GGA-PBE predicts that CdSnTe2 (Cmmm) (+4.5% shear strain between [010] and [001]) has a strain energy of 2.988 meV atom⁻¹ and a τ of 0.692 GPa.
SevenNet-l3i5 (machine-learned potential) gives AlNiCu2 (Fm-3m) an elastic stiffness c11 of 130.2 GPa, an elastic stiffness c12 of 158.6 GPa and an elastic stiffness c44 of 99.76 GPa.
GGA-PBEsol predicts that GeSi3 (R3m) ((0001)-plane biaxial strain: +1.2%) (remark: without LO-TO splitting) has a highest-frequency Γ mode without LO–TO splitting of 478 cm^-1. In the lab, Si0.75Ge0.25 (diamond-type random alloy, Fd-3m) shows a highest zone-centre phonon of 502 cm⁻¹ (film, 300 K, Raman scattering).
revPBE predicts that ZrGeSi2O8 (C2) has an atomic volume of 18.9 A^3/atom.